First-principles data

| compound | space group | system | theory | remark | result | observed |
|---|---|---|---|---|---|---|
| orthorhombic VCoTl₂F₇ | No. 74 | - | PBE+U | - | volume per atom 16.3 Å^3/atom | - |
| ScSb3Se2Te4 | R3m | - | PET-OMat-S+D3(BJ) (machine-learned potential) | without LO-TO splitting | maximum zone-center phonon frequency (no LO-TO splitting) 244 cm^-1 | - |
| ZrWS₄ | - | two-dimensional structure, uniaxially strained in-plane by +1%, normal to a shortest lattice vector | PBE | - | N(E) within ~0.2 eV of EF 0.568 states/eV per atom; energy relative to the unstrained structure 0.751 meV per atom; uniaxial membrane stress (negative in compression) 0.883 N/m | - |
| tetragonal Ti₂SrBaO₆ | No. 123 | - | PBEsol | - | formation energy -3.21 eV per atom | - |
| cubic ZnTe | No. 216 | - | r2SCAN | - | mass per unit volume 5.605 g/cm3; average nearest-neighbor distance 2.648 Å; lattice constant a 6.115 Å; avg. NN distance at the Te site (4 neighbors) 2.648 Å | density = 5.7 g/cm³ (300 K), a = 6.09 Å (zincblende, 300 K) |
| orthorhombic NiV₂Si₆ | No. 71 | - | optB88-vdW | - | formation energy -0.13 eV per atom | - |
| tetragonal TiBaO₃ | - | - | PBEsol | - | volume per atom 12.8 Å^3/atom | volume = 12.81 Å³/atom (298 K, diffraction) |
| monoclinic Al₂GaInP₄ | No. 8 | (001)-plane biaxial strain: -1.5% | HSE06@PBE | - | calculated bandgap 2.00 eV | - |
| monoclinic ReNb₂TaS₈ | No. 10 | - | optB88-vdW | - | formation energy -1.06 eV per atom | - |
| orthorhombic CrZrHfN₃ | No. 44 | - | PBEsol | doubtful | largest Cr–ligand distance in the first coordination shell 1.769 Å | - |
| trigonal ZnHgO₂ | No. 156 | under 10 GPa pressure | PBE | - | lattice constant a 3.261 Å; cell parameter along the c axis 11.94 Å; mass per unit volume 9.004 g/cm3; average nearest-neighbor distance 2.009 Å; avg. NN distance at the Hg site (4 neighbors) 2.230 Å | - |
| orthorhombic Al₄P₂AsSb | No. 25 | - | PBE+D3(BJ) | - | conduction-band effective mass 0.27 m_0 | - |
| rhombohedral GaInTe₂ | No. 160 | - | MACE-MPA-0+D3(BJ) (machine-learned potential) | - | Voigt–Reuss–Hill shear modulus 16.43 GPa; Hill Young's modulus EH 40.86 GPa; stiffness matrix element C11 61.71 GPa; stiffness matrix element C12 22.83 GPa; stiffness matrix element C13 10.77 GPa; stiffness matrix element C33 37.93 GPa | - |
| TaVNbCN2 | Amm2 | - | LDA | - | N(E) within ~0.4 eV of EF 0.315 states/eV per atom | - |
| C40 CrSi₂ | No. 180 | - | r2SCAN | - | calculated minimum direct band gap 0.758 eV | smallest direct gap = 0.67 eV (optical absorption) |
| manganite (HMnO₂) | - | under 8 GPa pressure | MS2 | - | net magnetization 0.00 μB/atom | - |
| tetragonal WLi₄O₄ | No. 87 | - | PBE | - | mass per unit volume 4.822 g/cm3; average nearest-neighbor distance 1.924 Å; lattice constant a 7.736 Å; cell parameter along the c axis 3.172 Å; avg. NN distance at the W site (4 neighbors) 1.936 Å | - |
| tetragonal TiAl₂SrO₆ | No. 121 | - | r2SCAN | - | directional harmonic mean hole mass ⟨1/mh*⟩⁻¹ 1.048 m_0 | - |
| WVS2Se2 | P3m1 | at 1.5 GPa | PBE+D3(BJ) | - | lattice constant a 3.199 Å; cell parameter along the c axis 12.02 Å; mass per unit volume 7.121 g/cm3; average nearest-neighbor distance 2.412 Å; avg. NN distance at the W site (6 neighbors) 2.465 Å | - |
| Cr3Se4 | C2/m | no spin | revTPSS | - | volume per atom 15.7 Å^3/atom | - |
| Ga2SeS | - | sheet | PBE0@PBE | doubtful | ionization potential 7.02 eV | - |
| trigonal Zn₂CdSe₃ | No. 156 | P3m1 configuration, 33% heteroatomic pairs | Stillinger-Weber (force field) | - | volume per atom 24.3 Å^3/atom | - |
| rhombohedral Al₄Cl₇ | No. 166 | under 4 GPa pressure | PBE0 | - | calculated minimum direct band gap 4.084 eV | - |
| 4H-SnS₂ | No. 186 | - | PBE+D3(BJ) | - | lowest optical phonon frequency at Γ (imaginary shown as negative) 28.84 cm^-1; orientationally averaged electronic relative permittivity εr,∞ 8.241 | SnS2 (P-3m1): electronic permittivity = 5.7 (along c, infrared reflectivity) |